First-principles data

[DFT-LDA] ZrN (F4̄3m): density = 5.961 g/cm^3, mean nearest-neighbor separation = 2.119 Å, a-axis length = 4.895 Å, mean Zr-site bond distance (CN = 4) = 2.119 Å; vs measured: ZrN (rocksalt, Fm-3m): density 7.3 g/cm³ (X-ray density)
[PET-MAD-S 1.6 (machine-learned potential)] ordered Sn₀.₅Ge₀.₅O₂ (Cmmm), +1.5% uniaxial strain along [010], other dimensions held: strain energy = 3.308 meV atom⁻¹, uniaxial stress (+ tensile, − compressive) = 6.476 GPa
[DFT (PBEsol)] In (P6/mmm): average DOS within approximately ±0.2 eV of the Fermi level = 0.569 states/eV per atom, average electron speed at the Fermi level = 13.19 10⁵ m/s
[DFT (PBEsol)] CrAu7 (Fm-3m): net spin moment = 0.5 μB per atom
[r2SCAN meta-GGA] NiIn₂F₄ (I4/mmm) (remark: not the ground state): largest local spin magnetic moment μ_spin = 1.718 μ_B
[PBE+D3(BJ)] NbSSe (R3m): formation enthalpy = -1.0 eV per atom
[DFT-LDA] Ni₃Fe₃Se₈ (C2/m), -4.5% biaxial strain in the (001) plane, other dimensions held: mean nearest-neighbor separation = 2.266 Å, shortest Se nearest-neighbour distance = 2.238 Å, longest Se–X distance (X = first-shell neighbor) = 2.417 Å
[rev-vdW-DF2] AgLi7O4 (Cm) (remark: doubtful): direction-averaged hole mass mh (harmonic mean) = 5.115 mₑ
[DFT (PBEsol)] LaSb₂ (Cmce), on the lattice of LaBi2 (remark: doubtful): average DOS within approximately ±0.4 eV of the Fermi level = 0.460 states/eV per atom
[PBE+D3(BJ)] VHf₃S₈ (P2/m), -2% uniaxial strain along [010]: a-axis length = 6.131 Å, lattice parameter b = 3.450 Å, c-axis lattice parameter = 11.41 Å, density = 5.801 g/cm^3, mean nearest-neighbor separation = 2.473 Å, shortest V nearest-neighbour distance = 2.404 Å
[SevenNet-0 (machine-learned potential)] Sn₂NiAg (P3̄m1): elastic stiffness coefficient c44 = 29.78 GPa, Poisson's ratio νH in the Hill approximation = 0.385, longitudinal acoustic velocity (polycrystalline average) = 3.722 km/s, transverse wave speed cT in a polycrystalline solid = 1.612 km/s, elastic Debye temperature θD = 198.2 K
[PET-OMat-S (machine-learned potential)] MnNbB₂ (Amm2): formation enthalpy = -0.5 eV per atom
[HSE06@PBE] Al6P5As (R3): computed minimum direct energy gap = 2.994 eV
[DFT (PBE)] HgPb₂Se₃ (P3̄m1): average volume per atom = 28 Å^3/atom
[DFT (PBE)] In₄N₃Cl₃ (Cm), -0.5% biaxial strain in the (001) plane: average volume per atom = 22 Å^3/atom
[rev-vdW-DF2] PdPt₇GeSi₇ (Pm), +1.5% uniaxial strain along [001], other dimensions held: average DOS within approximately ±0.4 eV of the Fermi level = 0.286 states/eV per atom
[DFT (PBE)] Ca2Zn3Se2Te3 (R3m): direction-averaged hole mass mh (harmonic mean) = 0.381 mₑ
[DFT (PBE)] ZrHfTi2O8 (P-1): computed minimum direct energy gap = 2.121 eV
[DFT (PBEsol)] HfZrO4 (Cmmm): energy relative to the Pc phase = 47.83 meV atom⁻¹
[SevenNet-0 (machine-learned potential)] AlBiSc₂O₆ (P6̄m2): elastic stiffness coefficient c11 = 201.7 GPa, elastic stiffness coefficient c12 = 217.4 GPa, elastic stiffness coefficient c13 = 109.5 GPa, elastic stiffness coefficient c33 = 233.3 GPa, elastic stiffness coefficient c44 = 50.08 GPa
[HSE06@PBE] W2Mo2Se7Te (P3m1), +1% biaxial strain in the (0001) plane: computed minimum direct energy gap = 1.765 eV
[DFT-LDA] TaNb2Co3 (P4/mmm), no spin (remark: doubtful: it includes the strain energy of another functional's geometry): ΔE vs. the FM-initialized calculation = -172.5 meV per Co atom
[DFT-LDA] In4PBi3 (Amm2), +1% uniaxial strain along [010]: average volume per atom = 26 Å^3/atom
[PBEsol+D3] Ag₂KPS₄ (I4̄2m): average volume per atom = 21 Å^3/atom; vs measured: volume 22.56 Å³/atom (diffraction)
[MACE-MPA-0 (machine-learned potential)] SnHfTe₄ (I4̄): average volume per atom = 40 Å^3/atom
[SCAN] CdI2-type PdTe₂: average DOS within approximately ±0.2 eV of the Fermi level = 0.445 states/eV per atom, average electron speed at the Fermi level = 7.424 10⁵ m/s
[PW91] rock-salt TiN (Fm-3m): density of states at the Fermi level = 0.425 states/eV per atom, average electron speed at the Fermi level = 7.054 10⁵ m/s
[CHGNet 0.3.0 (machine-learned potential)] PdAu3 (P-6m2): elastic stiffness coefficient c44 = 5.49 GPa, Poisson's ratio νH in the Hill approximation = 0.470, longitudinal acoustic velocity (polycrystalline average) = 2.765 km/s, transverse wave speed cT in a polycrystalline solid = 0.656 km/s, elastic Debye temperature θD = 86.10 K
[DFT (PBE)] TaMoS₄ (P6̄m2) (remark: doubtful: it includes the strain energy of another functional's geometry): formation enthalpy = -1.0 eV per atom
[r2SCAN meta-GGA] VTaN₂ (Pmm2), -3% uniaxial strain along [100]: average volume per atom = 10 Å^3/atom
[DFT (PBEsol)] NbFePb₂O₆ (Fm3̄m), spins ferromagnetic: net spin moment = 0.1 μB per atom
[vdW-DF-cx] ordered Mg₂Cd₀.₅Zn₀.₅As₂ (Pm): electron band mass = 0.05 mₑ